With BLYP, we obtain for Ni3Pd (space group I4/mmm) (on the lattice of Pt3Pd) a magnetization M of 0.64 μ_B/atom. As measured, unstrained Ni0.75Pd0.25 (alloy, Fm-3m) has a saturation moment per atom of 0.59 μB.
Calculations on AlCoVLi (space group F-43m) (biaxially strained by -1.2% in the (001) plane) with HSE (remark: without LO-TO splitting) yield a highest Γ-point phonon frequency of 556 cm⁻¹.
Calculations on Zn4SSe2Te (space group R3m) with r²SCAN yield a density of states within about 0.2 eV of the Fermi energy of 0.160 states/eV per atom.
Calculations on Mn3TaS8 (space group R-3m) with HSE (remark: doubtful: it includes the strain energy of another functional's geometry) yield a ΔH_f of -0.70 eV atom⁻¹.
Calculations on GeCu3 (space group P63/mmc) with HSE yield a volume of 12.8 A^3/atom.
With GGA-PBEsol, we obtain for KCs2At3 (space group P-3m1) (remark: without LO-TO splitting) a highest Γ-point phonon frequency of 101 cm⁻¹.
Calculations on Sc2O2S (space group P-3m1) (biaxially strained by +3% in the (0001) plane, cell otherwise fixed) with GGA-PBEsol yield a calculated minimum direct energy gap of 2.758 eV.
With r²SCAN, we obtain for InCu4Y (space group F-43m) a modulus of rigidity (Hill average) of 56.24 GPa, a Young's modulus (Voigt–Reuss–Hill average) of 144.9 GPa, an elastic constant C11 of 175.0 GPa, an elastic constant C12 of 83.81 GPa, an elastic constant C44 of 64.72 GPa and a Poisson's ratio (Hill) of 0.288.
Calculations on ordered Al0.5Ga0.5Sb (space group R3m) (1/1 superlattice) with PET-MAD-S 1.6 (machine-learned potential) yield a mean phonon thermal conductivity κ_ph at a temperature of 300 K of 39.12 W m⁻¹ K⁻¹, an in-plane (⊥ c) lattice thermal conductivity at 300 K of 39.46 W m⁻¹ K⁻¹, a lattice thermal conductivity κ_L along c at 300 K of 38.43 W m⁻¹ K⁻¹ and an orientation-averaged phonon thermal conductivity at 300 K for isotopically pure material of 39.78 W m⁻¹ K⁻¹.
Calculations on TaNbAl4 (space group F-43m) (on the lattice of ZrNbAl4) with OFR2 yield a density of states within about 0.2 eV of the Fermi energy of 0.700 states/eV per atom.
Calculations on Al3Ir4Ti (space group I4/mmm) with r²SCAN yield a ΔH_f of -1.04 eV atom⁻¹.
Calculations on AlCuMg2Se4 (space group I-42m) (biaxially strained by -1.5% in the (100) plane) with r2SCAN+D4+SOC yield a volume of 23.4 A^3/atom.
Calculations on LaSr2AgSe4 (space group P2/m) with r²SCAN yield a ΔH_f of -1.88 eV atom⁻¹.
With r²SCAN, we obtain for InAl2BN4 (space group P-42m) (+3% biaxial strain in the (001) plane, other dimensions held) an energy relative to the unstrained structure of 26.27 meV/atom and an average in-plane stress (σ_xx + σ_yy)/2 (tensile > 0) of 13.21 GPa.
With GGA-PBEsol, we obtain for orthorhombic PtSi a volume of 14.9 A^3/atom. Experiment gives it a volume of 14.95 Å³/atom (diffraction).
With PET-OMAD-S (machine-learned potential), we obtain for SrMg2ZnGa (space group I4mm) a bulk modulus of 39 GPa.
Calculations on Zn2AsBr (space group P-4m2) with GGA-PBEsol yield a bulk modulus of 46 GPa.
With DFT-LDA, we obtain for SrBaNBr (space group R3m) a CBM effective mass of 0.62 m0.
With r²SCAN, we obtain for L12 Mn3Ge (biaxially strained by -1% in the (001) plane) a density of states within about 0.2 eV of the Fermi energy of 0.602 states/eV per atom, an avg. Fermi velocity v_F of 2.755 10⁵ m/s, a spin polarisation near the Fermi level of -43.08 %, a maximum local spin moment of 3.223 μB, an energy relative to the unstrained structure of 1.849 meV/atom and an average in-plane stress (σ_xx + σ_yy)/2 (tensile > 0) of -2.142 GPa. In the lab, unstrained Mn3Ge (Pm-3m) shows an ordered moment of 0.87 μB (powder, for Mn, saturation magnetisation per Mn).
Calculations on AlFeMnW (space group F-43m) with PBEsol+DMFT yield a maximum long-time d-shell magnetic moment in the paramagnetic phase of 0.104 μB, a largest instantaneous d-electron local moment of 1.777 μB and a quasiparticle mass renormalization of 1.232.
With r²SCAN, we obtain for NiAu3 (space group P4/mmm) a bulk resistivity × MFP, basal plane of 10.48 10⁻¹⁶ Ω m² and a ρλ along the c-axis of 10.16 10⁻¹⁶ Ω m².
Calculations on Co8N (space group Fm-3m) with r²SCAN yield a magnetization M of 1.51 μ_B/atom.
With PBE0-1/3, we obtain for Bi2CuAgSe4 (space group I-4) (external pressure of 4 GPa) a calculated minimum direct energy gap of 2.509 eV.
With GGA-PBEsol, we obtain for Ni2IrRuSi8 (space group P4/mmm) a min. optical phonon freq. at Γ (imag. as negative) of 108.9 cm⁻¹, a phonon-induced electrical resistivity parallel to the basal plane at 300 K of 22.20 μΩ cm, a ρ_ph(300 K) along c of 30.50 μΩ cm, a λ_e-ph of 0.579 and an average distance an electron travels between collisions at 300 K of 6.938 nm.
With GGA-PBEsol, we obtain for InTe (space group Fm-3m) (+2.4% biaxial strain in the (111) plane, other dimensions held) a min. optical phonon freq. at Γ (imag. as negative) of 75.37 cm⁻¹.
With PET-OMat-S (machine-learned potential), we obtain for ordered Ta0.25Nb0.75Mo (space group Pmmm) a min. optical phonon freq. at Γ (imag. as negative) of 84.08 cm⁻¹.
Calculations on PbBaF6 (space group R-3m) with r²SCAN yield a volume of 15.9 A^3/atom. In the lab, it shows a volume of 15.08 Å³/atom (diffraction).
With rev-vdW-DF2, we obtain for Ti6In2O (space group P4/mmm) a calculated VBM–CBM gap of 0.00 eV.
With WC, we obtain for AgY2RbS4 (space group P-6m2) a CBM effective mass of 0.72 m0.
Calculations on ZnLiLa2Si2 (space group P-6m2) with GGA-PBEsol yield a volume of 21.7 A^3/atom.
Calculations on anti-CdI2-type Ti2O (space group P-3m1) (+2% uniaxial strain along [1-100], other dimensions held) with HSE yield a min. optical phonon freq. at Γ (imag. as negative) of 171.3 cm⁻¹.
Calculations on SnCdCu2Se3Te (space group Cm) (biaxially strained by -0.5% in the (010) plane) with r²SCAN yield an a of 8.389 angstrom, a lattice constant b of 8.441 angstrom, a unit-cell edge length c of 7.146 angstrom, a crystal density of 5.821 g/cm³, an average nearest-neighbor distance ⟨d_NN⟩ of 2.490 angstrom and a minimum first-shell distance around Sn of 2.587 angstrom.